Computed values

Be2Sn2BiSb3 (C2) by HSE06 hybrid DFT -> calculated VBM–CBM gap 0.46 eV
Al8P3As4Sb (Pm) by HSE06 hybrid DFT -> calculated VBM–CBM gap 1.32 eV
antiperovskite Sr3NSb (Pm-3m) by DFT-LDA (remark: doubtful: the gap is so narrow that the bands may be crossed or inverted) -> calculated VBM–CBM gap 0.10 eV [observed: band gap = 1.15 eV (powder, diffuse reflectance)]
Ta4Ge3Sn (Pm) by r²SCAN+SOC -> calculated VBM–CBM gap 0.00 eV
CaZn2Si2 (P63/mmc) by HSE06 hybrid DFT -> calculated VBM–CBM gap 0.00 eV
scheelite-type CaMoO4 (I41/a), +1% biaxial strain in the (110) plane by HSE06 hybrid DFT -> calculated VBM–CBM gap 4.84 eV [observed: unstrained CaMoO4 (I41/a): band gap = 4.76 eV (single crystal, optical absorption edge)]
CuNCO (P21/m) by DSH -> calculated VBM–CBM gap 5.83 eV
rutile-type RuO2, biaxially strained by +3% in the (110) plane, cell otherwise fixed by HISS -> calculated VBM–CBM gap 0.00 eV [observed: unstrained RuO2 (rutile, P42/mnm): band gap = 0 eV (metallic, no gap)]
PdNiF6 (R-3), +1.5% shear deformation between [0001] and [11-20] by HSE06 hybrid DFT (remark: doubtful: the k-points may have missed a band edge, or a crossing of bands) -> calculated VBM–CBM gap 3.57 eV
HfSn4S6Se4 (P3m1), biaxially strained by +1.5% in the (0001) plane, cell otherwise fixed by r²SCAN+D3(BJ) -> calculated VBM–CBM gap 0.75 eV
Hf2TiSiC4 (P3m1), at 4 GPa by HLE17 -> calculated VBM–CBM gap 1.19 eV
La2GaSn2Ge (P-6m2) by MS1 -> calculated VBM–CBM gap 0.00 eV